Simulation summary

At the r2SCAN meta-GGA level, YFe10Ge2 (Immm) shows a K0 of 143 GPa.
At the r²SCAN+U+rVV10 level, MnFeO2(OH) (Pbcn) shows a crystal density of 4.57 g/cm3 and an E_hull (compound itself excluded from the hull) of 42 meV/atom.
At the PET-MAD, harmonic, on a structure that the potential relaxed and DFT didn't level, Mg2Ga2PN5 (Pna2_1) shows a wavenumber of the lowest-lying q = 0 optical phonon computed with an ML potential (negative for an unstable mode) of 81 cm⁻¹, a highest Γ-point phonon frequency without LO-TO splitting (machine-learning potential) of 965 cm⁻¹, a phonon ω_min over cell-doubling q (ML potential, < 0 if imaginary) of 46 cm⁻¹, a largest imaginary phonon frequency from a machine-learning potential (given as negative, 0 if none) of 0 cm⁻¹, a phonon ω_max (MLIP) of 971 cm⁻¹ and an average phonon frequency from a machine-learning interatomic potential of 471 cm⁻¹.
According to r2SCAN meta-GGA, Cs3K2Al3TiF18 (Cm) has a net spin moment of 0.0 μ_B/atom.
According to r²SCAN+rVV10, YFe3Co2 (P6/mmm) has an average volume per atom of 14 Å³/atom.
At the r2SCAN meta-GGA level, Ta2Ir5Si (Pmm2) shows an average volume per atom of 15 Å³/atom.
According to r2SCAN meta-GGA, CaMgGe2 (Pnma) has a crystal density of 3.93 g/cm3, an E_hull (compound itself excluded from the hull) of 57 meV/atom, an E_coh of 3.36 eV atom⁻¹ and a DOS at the Fermi level of 0.23 per eV per atom.
At the r2SCAN meta-GGA level, ScTi3N5 (C2/m) shows an average volume per atom of 10 Å³/atom.
According to r2SCAN meta-GGA, Ba4Nb4O11 (P4/mmm) has a K0 of 162 GPa.
At the r2SCAN meta-GGA level, the Li6Mn2ON2S(010) surface (Pc) shows an ionization potential of 2.5 eV.
According to r²SCAN+U, LaCu3AlTc3O12 (P21/m) has a G of 108 GPa and a Young's modulus of elasticity of 278 GPa.
At the r2SCAN meta-GGA level, BaAg4O3 (R-3m) shows a crystal density of 7.97 g/cm3, an E_hull (compound itself excluded from the hull) of 205 meV/atom, an E_coh of 3.43 eV atom⁻¹ and a DOS at the Fermi level of 0.31 per eV per atom.
When B2S3 (phase not stated) is measured, the band gap is 3.7 eV. At the HSE06 hybrid DFT level, B2S3 (R3) shows a calculated bandgap energy of 3.5 eV.
According to r2SCAN meta-GGA, PtSiO4 (R-3m) has an average volume per atom of 11 Å³/atom.
At the r²SCAN+U level, Ta2W2O9 (C2/m) shows a net spin moment of 0.0 μ_B/atom.
According to r2SCAN meta-GGA, the (11-20) surface of Ru3B (R-3c) has a surface energy γ of 2.1 J/m2.
Measurements on SrCl2 (Fm-3m) find a band gap of 7.5 eV. At the HSE06 hybrid DFT level, cubic strontium dichloride shows a calculated minimum direct band gap of 6.82 eV.
At the r2SCAN meta-GGA level, YMn3Au2 (P6/mmm) (remark: the magnetic order is undecided) shows a net spin moment of 0.7 μ_B/atom.
At the r2SCAN meta-GGA level, Sr3Co2Ni4P6 (Immm) shows an average volume per atom of 17 Å³/atom.
According to r2SCAN meta-GGA, lacunar spinel GaV4S8 (F-43m) has a crystal density of 3.85 g/cm3, an E_hull (compound itself excluded from the hull) of -19 meV/atom, an E_coh of 4.61 eV atom⁻¹ and a DOS at the Fermi level of 0.21 per eV per atom.
At the r2SCAN meta-GGA level, GdY3RuI5 (P1) shows an E_f of -1.2 eV atom⁻¹.
According to r²SCAN+U, FeIn2AlO6 (Pmmn) has a G of 86 GPa and a Young's modulus of elasticity of 225 GPa.
According to r²SCAN+U, NiPd2F6 (Pnnm) has a net spin moment of 0.0 μ_B/atom.
Experimentally, AgI (P63mc) has a band gap of 2.8 eV. According to HSE06 hybrid DFT, AgI (P-421m) has a calculated minimum direct band gap of 2.61 eV and a calculated band gap including spin-orbit coupling of 2.07 eV.
At the r2SCAN meta-GGA level, ScGeNbO6 (Pna2_1) shows a net spin moment of 0.0 μ_B/atom.
According to r²SCAN+DMFT at 600 K, MnTi2N2 (P4/nmm) (double counting: following, bands: r2scan, kelvin: 600) has a relative DMFT spectral weight of the magnetic ions at the poorer gap edge (taken as 0 for no gap or a gap set by a wide band) of 0.00 %.
At the r2SCAN meta-GGA level, BiRuO3F (Cc) shows a crystal density of 8.02 g/cm3, an E_hull (compound itself excluded from the hull) of 132 meV/atom and an E_coh of 4.43 eV atom⁻¹.
According to r²SCAN+rVV10, SiB2O5 (C2221) has a K0 of 27 GPa.
At the HSE06 hybrid DFT level, K2ScIO6 (Fm-3m) shows a calculated minimum direct band gap of 3.78 eV.
At the r2SCAN meta-GGA level, SrZrN2 (P6_3/mmc) shows an average volume per atom of 14 Å³/atom.
At the r²SCAN+rVV10 level, Sr3Ge10 (R-3m) shows a net spin moment of 0.0 μ_B/atom.
At the r2SCAN meta-GGA level, KBa2SrCrTiRu2O12 (Cmme) shows a site magnetic moment (max.) of 2.13 μ_B, a net magnetization of 0.00 T and an energy of the lowest non-ferromagnetic order relative to the ferromagnetic state of -251 meV per magnetic atom.